Computed values

1. Td-tungsten(IV) telluride: r2SCANh formation energy per atom -0.1 eV per atom [lab value: formation enthalpy -0.131 eV/atom (single crystal, 298.15 K, fluorine combustion calorimetry)]
2. cubic potassium trifluorocobaltate(II): PBEsol, at 300 K with vibrations, on the crystal relaxed again in that average volume per atom 13 A^3/atom [lab value: volume 13.49 Å³/atom (diffraction)]
3. defect chalcopyrite zinc gallium sulfide: vdW-DF-cx theoretical min. direct gap 2.34 eV
4. marcasite-type RuSb2 (Pnnm): r2SCAN energy required to separate the solid into free neutral atoms 4.06 eV per atom
5. sodium iridate (C2/m): AM05 (remark: without LO-TO splitting) top zone-centre optical mode 542 1/cm
6. PdSn2 (I41/acd): HSEsol average volume per atom 21 A^3/atom [lab value: volume 21.37 Å³/atom (diffraction)]
7. BLi2Pt3 (P4332): rVV10 formation energy per atom -0.5 eV per atom
8. α-dysprosium sesquisulfide: HSE06 formation energy per atom -2.3 eV per atom